[DFT-HSE06] zircon-type ScPO4 in I4_1/amd, uniaxial [100] strain of +1.6%: calculated VBM–CBM gap = 6.65 eV [experimental value: unstrained ScPO4 (I41/amd): optical gap 7.0 eV (single crystal, excitonic)]